Computed values

We ran HISS+SOC on Al4 As1 N1 P2 (Pmm2) (+1% axial strain along [001] at fixed cross-section) and found that its theoretical VBM–CBM gap is 1.81 eV.
When sodium yttrium oxide (P6_3/mmc) (-2% [11-20] uniaxial strain) is calculated with DFT (r2SCAN), the unit-cell edge length a is 3.389 Å, the c is 11.29 Å, the volumetric mass density is 4.314 g/cc, the average distance from each atom to its closest neighbor is 2.332 Å, the smallest first-neighbour distance of oxygen is 2.270 Å and the first-shell O bond distance (max.) is 2.591 Å.
When Al2 In1 P3 (Imm2) is calculated with DFT-LDA, the directionally averaged hole effective mass (harmonic mean) is 0.317 m0.
Experimentally, Ni3Si (Pm-3m) has a resistivity of 80 μΩ cm (295 K, lower end of the range 80–90 quoted in a review's table). When beta1-trinickel silicide is calculated with DFT (PBEsol) (remark: doubtful), the bulk resistivity at room temperature is 35.1 μΩ-cm.
When Sc2Co2MnFeGe4 (C222) is calculated with DFT (r2SCAN) (remark: not the ground state), the magnetic moment per atom is 0.88 Bohr magnetons per atom.
We ran hybrid DFT (HSE06) on C3 Ge2 Si5 (Imm2) and found that its theoretical VBM–CBM gap is 0.00 eV.
When Mo5 Ta1 (P2/m) (+2% axial strain along [100] at fixed cross-section) is calculated with CHGNet 0.3.0 (machine-learned potential) (remark: without LO-TO splitting), the top zone-centre optical mode is 139 cm⁻¹.
When La1 Na1 O6 Sn2 (R3) is calculated with HSE12s (remark: doubtful), the effective mass of electrons is 0.39 m0.
We ran DFT (PBEsol) on Pt3 W1 (P6_3/mmc) and found that its lowest q = 0 optical phonon frequency ν_opt (minus sign if imaginary) is 76.76 cm⁻¹.
When Cd3 S3 Se2 Zn2 (R3m) is calculated with hybrid DFT (HSE06), the theoretical VBM–CBM gap is 1.55 eV.
When Pb2 Se3 Te1 Zn2 (Pm) is calculated with DFT (PBEsol), the effective mass of electrons is 0.22 m0.
We ran optB88-vdW on Hg3SbS4 (P-43m) and found that its formation energy from the elements is -0.07 eV/atom.
When InGaAlN3 (P3m1) (-1% uniaxial strain along [0001]) is calculated with DFT (r2SCAN), the unit-cell edge length a is 3.270 Å, the c is 8.001 Å, the volumetric mass density is 5.681 g/cc, the average distance from each atom to its closest neighbor is 1.934 Å, the smallest first-neighbour distance of indium is 2.081 Å and the first-shell In bond distance (max.) is 2.173 Å.
When Ca2 Mg3 Pd2 (C2/m) is calculated with HISS, the volume is 23.4 A^3/atom.
We ran r2SCAN+SOC on Br2 Ca4 P1 Sb1 (P2/m) (remark: doubtful) and found that its effective mass of electrons is 0.48 m0.
When ScZrRuPt (F-43m) (+2% biaxial strain in the (001) plane) is calculated with MS2, the electronic density of states near the Fermi level (within about 0.2 eV) is 0.629 states/eV per atom, the Fermi velocity averaged over the Fermi surface is 4.778 10⁵ m/s and the avg. in-plane stress (+ = tension) is 1.646 GPa.
When Cs3 Cu1 F6 (P-1) (pressurized to 4 GPa) is calculated with DFT (r2SCAN) (remark: without LO-TO splitting), the top zone-centre optical mode is 531 cm⁻¹.
We ran DFT (r2SCAN) on Ba2 La1 O6 Ru1 (R-3) (+0.75% biaxial strain parallel to (0001)) (remark: not the ground state) and found that its lowest q = 0 optical phonon frequency ν_opt (minus sign if imaginary) is 57.53 cm⁻¹.
We ran PET-OMAD-S (machine-learned potential) on Ti2CuAl (Amm2) (remark: without LO-TO splitting) and found that its top zone-centre optical mode is 390 cm⁻¹.
When Cl1 La1 Te1 (P4/nmm) is calculated with QSGW, the theoretical VBM–CBM gap is 1.67 eV.
We ran rSCAN on Nb1 Rh4 Sn2 V1 (Cmmm) (remark: not the ground state) and found that its magnetic moment per atom is 0.28 Bohr magnetons per atom.
We ran hybrid DFT (HSE06) on Br1 Cl5 Fr2 Mn2 (Amm2) (+2.4% [100] uniaxial strain) (remark: not the ground state; without LO-TO splitting) and found that its top zone-centre optical mode is 259 cm⁻¹.
When potassium aurate (Cmcm) (+0.75% biaxial strain parallel to (001)) is calculated with DFT (r2SCAN), the theoretical E_g (direct) is 2.346 eV.
We ran MACE-MPA-0 (machine-learned potential) on Al1 In5 Ni2 Rh4 (I4/mmm) (remark: without LO-TO splitting) and found that its top zone-centre optical mode is 230 cm⁻¹.